Formula, Space group, Case, experiment, Functional, Remark, Result
ordered Sn0.8Ge0.2Te, C2/m, "Sn_Te⁰ center (site 1 of 3), 30-atom simulation cell, with respect to the elemental phases", -, MACE-MPA-0 (machine-learned potential), -, formation enthalpy 1.10 eV
La3Au2Ag3, P-62m, -, -, HSE06, -, computed energy gap 0.00 eV
(100)-oriented Rb2CdF2Cl2 surface, I4/mmm, 11.4 Å slab, -, HISS, -, computed E_g (direct) 5.804 eV
(110)-oriented Y2V2O7 surface, C2/m, 5.3 Å slab, -, PBEsol, -, surface formation energy 1.06 J m⁻²
(100)-oriented BaRuIrGe2 surface, I-4m2, 8.5 Å slab, -, PBEsol+DMFT, -, long-time d-shell moment in the paramagnet (maximum over sites) 0.235 Bohr magnetons; largest instantaneous d-shell magnetic moment 1.468 Bohr magnetons
ScPt2, Fddd, "Zn_Pt center (next to 6 Pt and 6 Sc), site fraction 1/16", -, r2SCAN, -, electronic DOS in a window of about ±0.4 eV centered on the Fermi energy 0.257 states/eV per atom
(100)-oriented CeTiGe surface, I4/mmm, 8.0 Å slab, -, PBEsol, -, E_vac − E_F 3.05 eV
CrTiHfN3, P3m1, -, -, PBEsol, not the ground state, magnetization M 0.30 Bohr magnetons per atom
(100)-oriented RaPo3 surface, P4/mbm, 8.2 Å slab, -, HSE06, -, computed energy gap 1.30 eV
AgAlS2O8, C2/m, -, -, mBJ, -, electron effective mass m* 0.65 m₀
Rb2AcYSe4, P2/m, "Cl substituting for Se (next to 2 Ac, 3 Rb and 1 Y), 1 in 16", -, LDA, -, computed largest energy gap near the Fermi level 2.035 eV; computed E_LUMO − E_HOMO 0.000 eV
(110)-oriented YScCu surface, I4mm, 9.4 Å slab, -, PBEsol, -, surface formation energy 1.13 J m⁻²
Sc2Hf2Zr, R-3m, "(0001) surface, 13.0 Å film", -, MACE-MPA-0 (machine-learned potential), -, surface formation energy 1.67 J m⁻²
Pd2Ge, I4/mmm, "Zn_Ge center, site fraction 1/8", -, r2SCAN, -, electronic DOS in a window of about ±0.4 eV centered on the Fermi energy 0.411 states/eV per atom
InGaZnO4 (IGZO), R3m, -, "InGaZnO4 (R-3m): band gap = 3.27 eV (powder, optical gap)", HSE06, -, computed largest energy gap near the Fermi level 3.020 eV; computed E_LUMO − E_HOMO 3.020 eV
Sr2Rh3AgSb4, P-4m2, "neutral Rh vacancy (4-fold site), 30-atom cell", -, r2SCAN, -, electronic DOS in a window of about ±0.4 eV centered on the Fermi energy 0.499 states/eV per atom
GdVO4 (gadolinium vanadate), I41/amd, "H_O center, site fraction 1/24", -, r2SCAN, -, substitution energy E_sub 4.79 eV
La3GaO, C2/m, "neutral La vacancy (15-fold site), 30-atom cell, from the pure elements", -, r2SCAN, -, formation enthalpy 2.37 eV
CuAlCl4, I-4, "Ge substituting for Al, 1 in 5", -, LDA, -, total magnetization of the cell 1 Bohr magnetons; largest atomic spin magnetic moment 0.178 Bohr magnetons
Nb4PtRh11, I4/mmm, -, -, PBEsol, "doubtful: the average over energy may be far from the value at the Fermi level itself, and can even change the other way", electronic DOS in a window of about ±0.4 eV centered on the Fermi energy 0.598 states/eV per atom
Ti5In11, P4mm, "Ge substituting for In (site 6 of 7), 1 in 22", -, OFR2, -, electronic DOS in a window of about ±0.4 eV centered on the Fermi energy 0.549 states/eV per atom
Gd2SCl4, C2/c, -, -, MACE-MPA-0 (machine-learned potential), -, cell volume per atom 24.4 Å3/atom
SnGe2SSe2, P3m1, -, -, PET-OMat-S (machine-learned potential), -, polycrystalline shear modulus in the Voigt-Reuss-Hill approximation 20.06 GPa; isotropic Young's modulus in the Voigt–Reuss–Hill (VRH) scheme 50.36 GPa; elastic constant C11 76.55 GPa; elastic constant C12 22.48 GPa; elastic constant C13 23.86 GPa; elastic constant C33 35.78 GPa
Y3Fe4Si4, I-43m, "Y_Fe⁰ center, 33-atom simulation cell, with respect to the elemental phases", -, r2SCAN+rVV10, -, formation enthalpy 2.90 eV